Calculated properties

crystal & symmetry & case & method & remark & result & measured \\
\hline
Na$_6$SiWO$_8$ & P2, #3 & -0.5% isotropic strain within the (100) plane & PBEsol & - & lattice constant a 5.284 Å; lattice constant b 6.594 Å; lattice constant c 5.591 Å; density 4.263 g/cm³; mean distance to the nearest neighbour 1.950 Å; shortest distance from W to its first shell of neighbours 1.850 Å & - \\
NiMnK$_2$F$_7$ & Imma, #74 & - & PBE+U & - & lattice constant a 7.666 Å; lattice constant b 10.73 Å; lattice constant c 7.980 Å & - \\
GeSi$_3$C & Cm, #8 & +2% isotropic strain within the (001) plane & PBEsol & - & lattice constant a 18.95 Å; lattice constant b 3.618 Å; lattice constant c 5.027 Å; density 3.387 g/cm³; mean distance to the nearest neighbour 2.081 Å; shortest distance from Si to its first shell of neighbours 1.906 Å & - \\
Ni3Fe2GeO8 & P63mc & - & PBE+U & - & lattice constant a 5.878 Å; lattice constant c 9.835 Å & - \\
CSi$_7$ & P3m1, #156 & 3 GPa & PBEsol & - & lattice constant a 3.592 Å; lattice constant c 12.12 Å; density 2.557 g/cm³; mean distance to the nearest neighbour 2.160 Å; shortest distance from Si to its first shell of neighbours 1.910 Å; longest distance from Si to its first shell of neighbours 2.334 Å & - \\
MnFe2Co & Immm & - & PBEsol & - & lattice constant a 2.779 Å; lattice constant b 3.943 Å; lattice constant c 7.911 Å; density 8.640 g/cm³; mean distance to the nearest neighbour 2.412 Å & - \\
TlBPAs & R3m, #160 & -2% isotropic strain within the (11-20) plane & PBEsol & - & lattice constant a 3.709 Å; lattice constant c 19.08 Å; density 6.901 g/cm³; mean distance to the nearest neighbour 2.125 Å; shortest distance from As to its first shell of neighbours 2.198 Å; longest distance from As to its first shell of neighbours 2.269 Å & - \\
NbTaAl$_2$O$_8$ & Cm, #8 & +1.5% isotropic strain within the (001) plane & PBE & - & lattice constant a 12.44 Å; lattice constant b 3.858 Å; lattice constant c 6.475 Å; density 5.119 g/cm³; mean distance to the nearest neighbour 1.887 Å; shortest distance from Al to its first shell of neighbours 1.825 Å & - \\
Mo$_2$W$_2$Se$_3$Te$_5$ & Pm, #6 & +0.75% isotropic strain within the (001) plane & r2SCAN+D3(BJ) & - & lattice constant a 6.187 Å; lattice constant b 3.446 Å; lattice constant c 13.63 Å; density 8.200 g/cm³; mean distance to the nearest neighbour 2.651 Å; shortest distance from Mo to its first shell of neighbours 2.529 Å & - \\
SnIn$_3$Au$_4$ & Pmm2, #25 & -3.6% strain applied along the [001] axis & PBE & doubtful & lattice constant a 3.846 Å & - \\
WTa$_5$N$_3$ & Cm, #8 & - & r2SCAN & - & lattice constant a 5.263 Å; lattice constant b 9.111 Å; lattice constant c 4.936 Å; density 15.86 g/cm³; mean distance to the nearest neighbour 2.126 Å; β of the conventional cell 90.35 ° & - \\
RuO$_2$ & P4$_2$/mnm, #136 & - & PBE & - & lattice constant a 4.524 Å; lattice constant c 3.122 Å; density 6.918 g/cm³; mean distance to the nearest neighbour 1.955 Å & a = 4.51, c = 3.11 Å (tetragonal), density = 7.05 g/cm³ (tetragonal, 298 K) \\
Ga$_2$Mg$_4$O$_7$ & P6$_3$/mmc, #194 & 4 GPa & PBEsol & - & lattice constant a 3.205 Å; lattice constant c 32.03 Å; density 4.064 g/cm³; mean distance to the nearest neighbour 1.941 Å; shortest distance from Ga to its first shell of neighbours 1.850 Å; longest distance from Ga to its first shell of neighbours 2.076 Å & - \\
TaWSe4 & P-6m2 & - & PBE+D3(BJ) & - & lattice constant a 3.353 Å; lattice constant c 12.69 Å; density 9.145 g/cm³; mean distance to the nearest neighbour 2.565 Å & W0.50Ta0.50Se2 (alloy, CdCl2 type, R-3m): density = 8.999 g/cm³ (powder, X-ray density) \\
Hf$_6$C$_5$ & C2/m, #12 & +0.8% isotropic strain within the (001) plane & PBEsol & - & lattice constant a 5.704 Å; lattice constant b 9.860 Å; lattice constant c 5.647 Å; density 12.56 g/cm³; mean distance to the nearest neighbour 2.242 Å; shortest distance from Hf to its first shell of neighbours 2.221 Å & - \\
MoW$_3$Se$_8$ & Imm2, #44 & -0.8% isotropic strain within the (010) plane & PBE+D3(BJ) & - & lattice constant a 3.254 Å; lattice constant b 25.62 Å; lattice constant c 5.637 Å; density 9.039 g/cm³; mean distance to the nearest neighbour 2.529 Å; shortest distance from W to its first shell of neighbours 2.525 Å & - \\
AlZn & Cm, #8 & - & PBE & - & lattice constant a 9.376 Å; lattice constant b 2.833 Å; lattice constant c 7.940 Å; density 4.816 g/cm³; mean distance to the nearest neighbour 2.805 Å; β of the conventional cell 115.1 ° & - \\
Ni$_3$CoSi$_4$ & R3, #146 & - & PBEsol & - & lattice constant a 6.291 Å; lattice constant c 7.646 Å; density 6.602 g/cm³; mean distance to the nearest neighbour 2.330 Å; shortest distance from Co to its first shell of neighbours 2.299 Å; longest distance from Co to its first shell of neighbours 2.393 Å & - \\
Ni$_{13}$Lu$_4$C$_4$ & Cmmm, #65 & - & PBE & - & lattice constant a 11.63 Å; lattice constant b 11.90 Å; lattice constant c 3.807 Å & - \\
La2YScO6 & P3m1 & - & PBEsol & - & lattice constant a 3.736 Å; lattice constant c 11.65 Å; density 5.988 g/cm³; mean distance to the nearest neighbour 2.243 Å & - \\
Ti$_2$PbSrO$_6$ & I-42m, #121 & - & PBEsol & - & lattice constant a 5.518 Å; lattice constant c 7.840 Å; density 6.770 g/cm³; mean distance to the nearest neighbour 2.097 Å; shortest distance from Sr to its first shell of neighbours 2.651 Å; longest distance from Sr to its first shell of neighbours 2.884 Å & - \\
FeKTe$_2$ & C2/c, #15 & +3% isotropic strain within the (010) plane & PBE & - & lattice constant a 8.035 Å; lattice constant b 12.44 Å; lattice constant c 6.110 Å; density 4.137 g/cm³; mean distance to the nearest neighbour 2.852 Å; shortest distance from Fe to its first shell of neighbours 2.556 Å & - \\
orthorhombic CrVO4 & Cmcm & -1% uniaxial strain along [001] & PBE & - & lattice constant a 5.598 Å; lattice constant b 8.369 Å; lattice constant c 6.042 Å; density 3.917 g/cm³; mean distance to the nearest neighbour 1.764 Å; shortest distance from O to its first shell of neighbours 1.669 Å & CrVO4 (Cmcm): a = 5.589, b = 8.252, c = 5.993 Å (on the paper's own axes) \\
InScY$_2$N$_4$ & P2/m, #10 & -0.5% isotropic strain within the (010) plane & PBEsol & - & lattice constant a 5.715 Å; lattice constant b 3.354 Å; lattice constant c 5.789 Å; density 6.285 g/cm³; mean distance to the nearest neighbour 2.323 Å; shortest distance from In to its first shell of neighbours 2.341 Å & - \\
AlGa & R-3m, #166 & - & PBEsol & - & lattice constant a 2.937 Å & - \\
Sn$_2$S$_3$Se & P3m1, #156 & -1% isotropic strain within the (0001) plane & PBE+D3(BJ) & - & lattice constant a 3.672 Å; lattice constant c 11.85 Å; density 4.952 g/cm³; mean distance to the nearest neighbour 2.602 Å; shortest distance from Sn to its first shell of neighbours 2.582 Å; longest distance from Sn to its first shell of neighbours 2.679 Å & - \\
1T-TiTe$_2$ & P-3m1, #164 & - & PBE+D3(BJ) & - & lattice constant a 3.696 Å; lattice constant c 6.370 Å; density 6.677 g/cm³; mean distance to the nearest neighbour 2.748 Å; shortest distance from Ti to its first shell of neighbours 2.748 Å; longest distance from Ti to its first shell of neighbours 2.748 Å & a = 3.76 Å (hexagonal), density = 6.28 g/cm³ \\
InFe$_2$Tb$_2$ & C2/c, #15 & - & PBE & - & lattice constant a 9.752 Å; lattice constant b 5.565 Å; lattice constant c 7.919 Å; β of the conventional cell 104.7 ° & - \\
Al$_3$As$_2$Sb & Imm2, #44 & -2% isotropic strain within the (001) plane & PBEsol & - & lattice constant a 4.051 Å; lattice constant b 12.14 Å; lattice constant c 5.951 Å; density 4.000 g/cm³; mean distance to the nearest neighbour 2.478 Å; shortest distance from As to its first shell of neighbours 2.451 Å & - \\
SnInO$_3$Br & Pmmm, #47 & +1.6% isotropic strain within the (001) plane & PBEsol & - & lattice constant a 3.654 Å; lattice constant b 4.065 Å; lattice constant c 6.565 Å; density 6.154 g/cm³; mean distance to the nearest neighbour 2.133 Å; shortest distance from In to its first shell of neighbours 2.000 Å & - \\
FeNaAs & P4/nmm, #129 & - & PBEsol & - & lattice constant a 3.867 Å; lattice constant c 6.846 Å; density 4.987 g/cm³; mean distance to the nearest neighbour 2.526 Å; shortest distance from Fe to its first shell of neighbours 2.313 Å; longest distance from Fe to its first shell of neighbours 2.313 Å & a = 3.949, c = 7.04 Å (tetragonal, powder, diffraction) \\
Al$_2$YScO$_6$ & P-3m1, #164 & - & PBEsol & - & lattice constant a 3.330 Å; lattice constant c 11.45 Å; density 4.286 g/cm³; mean distance to the nearest neighbour 1.921 Å & - \\